First-principles data

Q: What does r²SCAN give for the H interstitial (H(i)) in Li2Sm2Ge3 (lithium samarium germanide) in Cmcm (remark: 4f moments left out)?
A: The binding energy (BE) of one additional H atom is -0.21 eV, the lattice volume expansion due to a single hydrogen interstitial is 5.0 Å³ and the change in total magnetic moment of the cell on adding one H atom is 0.00 Bohr magnetons.

Q: What does derived from HSE06, and from the study of self-trapping (r2SCAN, with the carrier's self-interaction removed), with any spin-orbit correction give for Sc3CH3F8 in Cm?
A: The calculated band gap (including any spin-orbit correction) minus the self-trapped hole level depth is 1.92 eV.

Q: What does r²SCAN give for Li2Zr9C6O6 in C2/m?
A: The V/N is 12.6 Å^3/atom.

Q: What does r2SCAN+D4 give for UO2(SeO3) in P21/m?
A: The net spin moment is 0.00 μB per atom.

Q: What does the study of doping limits (r2SCAN, against HSE06's band edges) give for Ba3PdO4 (barium palladium oxide) in Pmmm?
A: The VBM-referenced Fermi energy at the hole-doping limit is -0.12 eV and the E_CBM − E_pin for n-type doping is -0.18 eV.

Q: What does r²SCAN give for LuThGe2 in Cmcm?
A: The mean energy for a set of vacant lattice sites is 2.32 eV.

Experiment gives KC2HO2N10·H2O (P21/c) a volume of 11.70 Å³/atom (170 K, diffraction).
Q: What does r²SCAN give for KC2HO2N10·H2O in P21/c?
A: The V/N is 11.9 Å^3/atom.

In the lab, ZnGaGeN3 (alloy, P63mc) shows a band gap of 3.03 eV (diffuse reflectance).
Task: estimate the HSE06 result for ZnGaGeN3 in Cc.
Answer: calculated smallest direct gap 3.24 eV and calculated Eg^SOC 3.24 eV

Q: What does r²SCAN give for the (20-1) surface of FeCoSi2 in P21?
A: The specific surface energy is 2.20 J m-2.

Q: What does r²SCAN give for Na2Fe2Co5Ni3P6 in P-4m2?
A: The theoretical density is 5.84 g/cm3, the E_hull (compound itself excluded from the hull) is 44 meV/atom, the cohesive energy (E_coh) is 4.31 eV per atom and the density of states at the Fermi energy is 0.35 per eV per atom.

In experiments on BiCdO2Cl (P21/m), the volume is 18.65 Å³/atom (293 K, diffraction).
Q: What does r2SCAN+D4 give for BiCdO2Cl in P21/m?
A: The V/N is 18.7 Å^3/atom.

Task: estimate the r2SCAN+rVV10 result for the (0001) surface of ilmenite-type LiAsO3 (against: InP).
Answer: semilocal ionization energy 6.69 eV and CBM depth below vacuum (semi-local functional) 2.10 eV

Q: What does r²SCAN give for the (20-21) surface of WB4 in P63/mmc?
A: The specific surface energy is 3.04 J m-2.

Task: estimate the the study of doping limits (r2SCAN+rVV10, against HSE06's band edges) result for Ca4PrTb3Al4Te16 in P1.
Answer: E_CBM − E_pin for n-type doping 0.75 eV, VBM-referenced Fermi energy at the hole-doping limit 1.15 eV and lower of the two doping limits, each measured into the gap from its band edge 0.75 eV

Q: What does r2SCAN+rVV10 give for intermetallic PdAg15 in P-6m2?
A: The theoretical density is 10.65 g/cm3, the E_hull (compound itself excluded from the hull) is 5 meV/atom, the cohesive energy (E_coh) is 3.26 eV per atom and the density of states at the Fermi energy is 0.27 per eV per atom.

Q: What does r²SCAN give for SrCu11Cd6AlGe5Te24 in P1?
A: The theoretical density is 5.74 g/cm3, the E_hull (compound itself excluded from the hull) is 70 meV/atom, the cohesive energy (E_coh) is 2.95 eV per atom and the density of states at the Fermi energy is 0.02 per eV per atom.

Task: estimate the r²SCAN result for intermetallic ErTmAu2 in P21/m (remark: 4f moments left out).
Answer: net spin moment 0.00 μB per atom

Task: estimate the r²SCAN result for Hf3ZrO8 in P-42m.
Answer: net spin moment 0.00 μB per atom

Task: estimate the r2SCAN+rVV10 result for the (001) surface of RhAs in Pnma.
Answer: electron work function 4.83 eV

Q: What does r2SCAN+rVV10 give for AgBi2Te4 (silver bismuth telluride) in R-3m?
A: The E_f is -0.16 eV per atom.

Q: What does r2SCAN+rVV10 give for the (111) surface of Sr8ON4 in F-43m (remark: may be polar)?
A: The specific surface energy is 0.74 J m-2.

When Na3BiO4 (P2/c) is measured, the volume is 13.08 Å³/atom (diffraction).
Q: What does r2SCAN+rVV10 give for Na3BiO4 (sodium bismuth oxide) in P2/c?
A: The V/N is 12.8 Å^3/atom.

Task: estimate the r2SCAN+D4 result for the (001) surface of intermetallic ZrBi3 in I4/mcm.
Answer: specific surface energy 0.31 J m-2

Task: estimate the RPBE result for the (0001) surface of 1T-PtSe2 in P-3m1.
Answer: O adsorption energy (RPBE) 2.45 eV, ΔE_OOH* (RPBE) 5.14 eV and ΔE(*O) − ΔE(*OOH) (GGA-RPBE) -2.69 eV